DFT results

| compound | symmetry | case | method | result | measured |
|---|---|---|---|---|---|
| Br4 Ge2 Sr1 | P-3m1, #164 | - | r2SCAN+rVV10 | density 3.97 g/cm^3; formation energy ΔEcp relative to the most competing phases 71 meV per atom; energy of cohesion 3.49 eV/atom | - |
| Br6 Gd1 K1 Na2 | P21, #4 | - | r2SCAN+rVV10 | ΔEf -2.0 eV/atom | - |
| LiBO2 | P21/c | - | r²SCAN | electronic contribution to the dielectric constant from r2SCAN 2.50 | - |
| Hg1 Mg2 P2 | R-3m, #166 | - | r2SCANh | magnetic moment 0.0 μB per atom | - |
| Cr1 Cs1 Li1 O4 | F-43m, #216 | - | r2SCAN+rVV10 | calculated VBM–CBM gap 3.3 eV | - |
| Be1 Li4 N2 | R-3m, #166 | - | HSE | calculated VBM–CBM gap 3.0 eV | - |
| Cr2 O13 Ta4 | C2/m, #12 | - | GGA-PBE | average volume per atom 13 Å^3/atom | - |
| Cl1 Ge2 H1 S4 | P1, #1 | - | r2SCAN+D4 | energy cost of exfoliation per unit area (ΔE_exf) 8.3 meV/Å^2 | - |
| Ac2SeF4 | R-3m | - | r2SCANh | ΔEf -4.2 eV/atom | - |
| NiAs-type BaO | P63/mmc | compare: structure | BEEF-vdW | DFT formation energy E_form (BEEF-vdW) -2.598 eV/atom; BEEF-vdW ensemble standard deviation of the formation energy 0.322 eV/atom; ensemble spread of the energy difference from the lower-energy structure in the trial report 13 meV per atom; ensemble probability of being more stable than the lower-energy structure reported in its trial 1 % | BaO (Fm-3m): formation enthalpy -548 kJ/mol (quoted experimental value) |
| Al2 As5 Ga3 | I-4m2, #119 | - | r²SCAN | magnetic moment 0.0 μB per atom | - |
| Ba1 Li1 N1 | I4/mmm, #139 | - | r2SCAN+rVV10 | calculated VBM–CBM gap 0.0 eV | - |
| Br6 Co2 Cr1 | Pc, #7 | - | r2SCAN+U+rVV10 | current spin polarization along the optimal direction 0.0 %; max. AM spin splitting 0.00 eV; average altermagnetic (AM) splitting of opposite-spin bands 0.000 eV; stabilization energy of the best altermagnetic state over the best non-altermagnetic state -7.6 meV per magnetic atom | - |
| YFeO3 | P63/mmc | - | GGA-PBE | maximum magnetic moment on an individual atom 3.33 μB; spontaneous magnetization 0.00 T; energy of the lowest non-ferromagnetic order relative to the ferromagnetic state -293 meV per magnetic atom | YFeO3 (orthoferrite, Pnma): saturation magnetisation 0.0105 T (single crystal) |
| Mg2SeS | I-42d | - | HSE | ΔEf -1.5 eV/atom | - |
| Cr1 Li3 O6 V2 | C2/m, #12 | - | r2SCAN+U | shear modulus G 82.8 GPa; tensile modulus 206 GPa | - |
| Ag2 Te1 | P63/mmc, #194 | - | GGA-PBE | ΔEf 0.1 eV/atom | Ag2 Te1 (P21/c): formation enthalpy -37.3 kJ/mol |
| Be1 Ir1 V1 | Pnma, #62 | - | r²SCAN | calculated VBM–CBM gap 0.0 eV | - |
| kesterite Cu2ZnSnS4 | - | - | r2SCAN+rVV10 | density 4.66 g/cm^3; formation energy ΔEcp relative to the most competing phases 4 meV per atom; energy of cohesion 3.79 eV/atom | density 4.49 g/cm³ (tetragonal) |
| Cu3Au-type TiIr3 | - | - | r²SCAN | density 18.16 g/cm^3; energy of cohesion 7.30 eV/atom; DOS at the Fermi level 0.669 per eV per atom | - |
| Cu9O8 | P2/m | - | r²SCAN | density 5.57 g/cm^3; energy of cohesion 4.04 eV/atom; DOS at the Fermi level 0.101 per eV per atom | - |
| Ir2 K1 Li1 Te4 | P-3m1, #164 | - | r²SCAN | magnetic moment 0.0 μB per atom | - |
| Cl3 K1 Ni1 | Pm-3m, #221 | element: Ni | r2SCAN+U+V (U and V by linear response) | maximum atomic moment m_max within r²SCAN+U+V 1.74 μB | - |
| Er1 Rh2 Si1 | Pnma, #62 | - | GGA-PBE | density 10.06 g/cm^3; formation energy ΔEcp relative to the most competing phases 18 meV per atom; DOS at the Fermi level 0.38 per eV per atom | - |
| As1 Mn1 O5 Sc1 | C2/c, #15 | - | r2SCAN+U | current spin polarization along the optimal direction 0.0 %; max. AM spin splitting 0.00 eV; average altermagnetic (AM) splitting of opposite-spin bands 0.000 eV; stabilization energy of the best altermagnetic state over the best non-altermagnetic state -3.2 meV per magnetic atom | - |
| Ac1 Cl6 La1 | P-1, #2 | - | HSE | calculated VBM–CBM gap 6.0 eV | - |
| Nb1 Tc3 | Fm-3m, #225 | - | r²SCAN | ΔEf 0.0 eV/atom | - |
| I1 O6 Pb1 Rb1 | P6322, #182 | - | r2SCAN+rVV10 | shear modulus G 21 GPa; tensile modulus 56 GPa | - |
| Ba2NiO3 | Cmcm | - | r2SCAN+U | ΔEf -2.3 eV/atom | - |
| ZnGaBS4 | I-4 | - | HSEsol | ΔEf -0.8 eV/atom | - |
| Ag1 Ni1 O2 | R-3m, #166 | - | r2SCAN+U | ΔEf -0.8 eV/atom | - |
| o-SiP2 | Pnma, #62 | - | r2SCAN+rVV10 | shear modulus G 25 GPa; tensile modulus 59 GPa | - |